At the PET-OMat-S (machine-learned potential) level, tetragonal CuSrAs (I4_1md) shows a bulk modulus B_0 of 55 GPa.

At the r2SCAN-L level, tetragonal InPd5La4 (P4/mmm) shows a density of states N(E) averaged over approximately E_F ± 0.2 eV of 0.751 states/eV per atom.

At the HSE06+D3 level, rhombohedral In4Te2SeS (R3m) shows a calculated lowest direct bandgap of 0.988 eV.

According to MACE-MPA-0 (machine-learned potential), rhombohedral PdPtGe2Si2 (R-3m) has a polycrystalline shear modulus in the Voigt-Reuss-Hill approximation of 16.77 GPa, a VRH-averaged elastic modulus E of 48.11 GPa, a C11 of 149.1 GPa, a C12 of 111.0 GPa, a C13 of 111.9 GPa and a C33 of 135.6 GPa.

At the PET-OMAD-S (machine-learned potential) level, orthorhombic SnBi2Zr3 (Cmcm) shows a polycrystalline shear modulus in the Voigt-Reuss-Hill approximation of 51.85 GPa, a VRH-averaged elastic modulus E of 130.3 GPa, a Poisson's ratio (Hill) of 0.256, a longitudinal sound speed in the polycrystalline material of 4.125 km s⁻¹, a polycrystalline shear wave velocity of 2.361 km s⁻¹ and a Debye temperature derived from elastic moduli of 270.4 K.

According to r²SCAN, tetragonal CdSiP2 (P-4m2) has a formation energy per atom of -0.18 eV/atom. Experimentally, CdSiP2 (I-42d) has a formation enthalpy of -108.8 kJ/mol.

At the HSE06 level, zincblende CdSe (F-43m) (+1.6% (110) biaxial strain) shows a D_calc of 5.378 g/cm3, an average nearest-neighbor distance of 2.672 Å, a minimum distance from Se to its nearest neighbors of 2.672 Å, a longest Se bond length in the first coordination shell of 2.684 Å and an ε_zz (z normal to the (110) plane) of -1.464 %. As measured, unstrained CdSe (zincblende, F-43m) has a density of 5.74 g/cm³ (300 K).

According to BLYP, tetragonal WHg2MgN4 (I-42m) has a calculated lowest direct bandgap of 1.037 eV.

At the HSE06 level, HfSnS3Te (P3m1) shows a calculated band-gap energy of 0.00 eV.

At the r²SCAN level, tetragonal PdFe7 (I4/mmm) shows a bulk modulus B_0 of 180 GPa.

At the r²SCAN level, tetragonal Rh4SrP3 (P4/mmm) shows a formation energy per atom of -0.98 eV/atom.

According to EV93, trigonal Ga2In2NSb3 (P3m1) has a density of states N(E) averaged over approximately E_F ± 0.2 eV of 0.242 states/eV per atom.

According to PBEsol+D3(BJ), CaS2C2O6H6 (R-3) (remark: doubtful: it includes the strain energy of another functional's geometry) has a formation energy per atom of -1.12 eV/atom.

At the vdW-DF2 level, triclinic MnCuO2 (P-1) shows a net magnetic moment μ of 0.00 μ_B/atom.

According to LDA, tetragonal AgPt5 (P4/mmm) (+1.6% (100) biaxial strain) has an average volume per atom of 15.2 Å³ per atom.

At the r²SCAN level, monoclinic SnSr2H8 (C2/m) shows a unit cell dimension a of 9.865 Å, a b lattice parameter of 7.499 Å, a c-axis lattice parameter of 4.621 Å, a D_calc of 3.109 g/cm3, an average nearest-neighbor distance of 2.055 Å and a ∠(a, c) of the conventional cell of 109.3 degrees.

According to PET-OMat-S (machine-learned potential), orthorhombic Ga2Ba3Ge2 (Immm) has a formation energy per atom of -0.55 eV/atom.

At the rev-vdW-DF2 level, SrIn2O4 (R-3m) shows an average volume per atom of 16.1 Å³ per atom. Experiment gives SrIn2O4 (Pnma) a volume of 13.10 Å³/atom (diffraction).

At the r²SCAN level, tetragonal Ni8MoV (P4/m) (ε_[100] = -1.6%, uniaxial) shows a c-axis lattice parameter of 3.512 Å, a D_calc of 9.293 g/cm3, an average nearest-neighbor distance of 2.469 Å, a minimum distance from Ni to its nearest neighbors of 2.456 Å, a longest Ni bond length in the first coordination shell of 2.544 Å and a mean transverse normal strain of 0.628 %.

At the TASK level, rhombohedral CuSr2O2I (R-3m) (-0.8% (0001) biaxial strain) shows a calculated lowest direct bandgap of 3.418 eV.

According to HSE06, Mg4ZnHgAs4 (P3m1) (-4.5% uniaxial strain along [0001]) has a mean transverse normal strain of 1.035 %.

According to LDA, tetragonal AlW3 (P4/mmm) (remark: doubtful) has a mean Fermi velocity ⟨v_F⟩ of 3.630 10⁵ m/s.

At the LDA level, orthorhombic GaBa2Se (Cmcm) (shear strain of +1.5% between the [100] and [001] directions) shows a density of states N(E) averaged over approximately E_F ± 0.2 eV of 0.646 states/eV per atom.

At the HSE06 level, trigonal Ta2MgBa3S9 (P-3m1) shows a calculated band-gap energy of 1.09 eV.